compound & space group & case & theory & result & lab value \\
\hline
PtAg3Cu4 & No. 25 & - & r2SCAN meta-GGA & density of states within about 0.2 eV of the Fermi energy 0.233 states/eV per atom & - \\
PbSi4C & No. 156 & - & DFT-LDA & density of states within about 0.4 eV of the Fermi energy 0.224 states/eV per atom & - \\
coesite (SiO2) & C2/c & -1.6% uniaxial strain along [001] & DFT (PBEsol) & mean atomic volume 11.5 Å^3/atom & unstrained SiO2 (C2/c): volume = 11.45 Å³/atom (diffraction) \\
Ni2AgS4 & No. 10 & at 6 GPa & DFT-LDA & density of states within about 0.4 eV of the Fermi energy 0.440 states/eV per atom & - \\
PbZrO3 & No. 38 & +4.5% shear strain between [100] and [010] & G0W0+BSE & real part of the complex refractive index at 589 nm with excitonic effects 2.551 & unstrained PbZrO3 (Pbam): refractive index = 2.16 (at 589 nm, least principal value) \\
Hg4SnS4Te & No. 160 & - & MACE-MPA-0 (machine-learned potential) & softest optical mode frequency at q = 0 (negative if unstable) -107.4 cm^-1 & - \\
C8H8N2Se2 & No. 15 & at 3 GPa & rVV10 & lattice constant a 9.250 angstrom; unit-cell parameter b 12.48 angstrom; lattice parameter c 7.835 angstrom; crystallographic density Dx 2.433 g/cm³; average nearest-neighbor distance ⟨dNN⟩ 1.192 angstrom & - \\
Sc4PSe3 & I4/mmm & - & r2SCAN meta-GGA & density of states within about 0.2 eV of the Fermi energy 0.418 states/eV per atom; Hill shear modulus 53.90 GPa; polycrystalline Young's modulus (Hill) 134.5 GPa; C11 215.9 GPa; C12 32.41 GPa; C13 34.45 GPa & - \\
Fe4Al3Ge & P4/mmm & - & DFT-LDA & calculated band gap Eg 0.00 eV & - \\
TiMoSi6C8 & No. 160 & at 20 GPa & GFN1-xTB (tight binding) & density of states within about 0.4 eV of the Fermi energy 0.354 states/eV per atom & - \\
TiPtCo2Si4 & No. 6 & - & r2SCAN meta-GGA & mean atomic volume 13.5 Å^3/atom & - \\
MgBeZn4S6 & No. 8 & - & PET-MAD-S 1.6 (machine-learned potential) & bulk elastic modulus 75 GPa & - \\